* TaNbAsP (Imm2), (100) surface, 8.4 Å film: RPBE (remark: doubtful: it includes the strain energy of another functional's geometry) specific surface energy 2.25 J/m²
* CuPt-ordered In₀.₅Al₀.₅P (No. 160), (11-20) surface plane, 6.1 Å film: HSE06@PBE CBM depth below vacuum 4.58 eV
* MgCd₄HgSe₆ (No. 8): AM05 hole effective mass (harmonic mean over directions) 0.221 m0
* lanthanum aluminate (No. 140): HSE06@PBE calculated electronic band gap 5.24 eV; vs experimental value: LaAlO3 (amorphous): band gap 5.6 eV
* chalcopyrite copper gallium diselenide, (110) surface plane, 3.9 Å film: r2SCAN valence band maximum below the vacuum level 5.78 eV
* Y₂Sc₂Si₃ (No. 187): PBEsol (remark: doubtful) mean density of states in a window of roughly ±0.2 eV centred on EF 0.461 states/eV per atom
* molybdenum phosphide (No. 187): PBE unit cell dimension a 3.240 angstrom, cell length c 3.193 angstrom, calculated density 7.262 g/cm^3, average nearest-neighbor distance 2.459 angstrom, minimum interatomic distance 2.459 angstrom; vs experimental value: a = 3.223, c = 3.191 Å (WC type), density 7.34 g/cm³ (hexagonal, 298 K)
* ordered BiSbS₁.₅Te₁.₅ (No. 8), two-dimensional structure, 1 layer: PET-OMat-S+D3(BJ) (machine-learned potential) cleavage energy 0.36 J/m²
* tungsten disulfide (No. 194), two-dimensional structure, 2 layers: PBEsol (remark: doubtful: it includes the strain energy of another functional's geometry) cleavage energy 0.03 J/m²
* hcp cadmium, (0001) surface plane, 7.9 Å film: RPBE electron work function 3.79 eV; vs experimental value: Cd (P63/mmc): work function 4.1 eV (average value)
* GeSb2Te4 (R3m), sheet, 1 layer: HSE06 calculated direct gap Eg,dir 0.751 eV
* yttrium niobate (No. 4), neutral Nb vacancy (V_Nb), 24-atom cell: SCAN calculated largest gap near EF 1.524 eV, calculated electronic gap between occupied and empty levels 1.400 eV; vs experimental value: undoped YNbO4 (C2/c): band gap 4.4 eV (transmittance)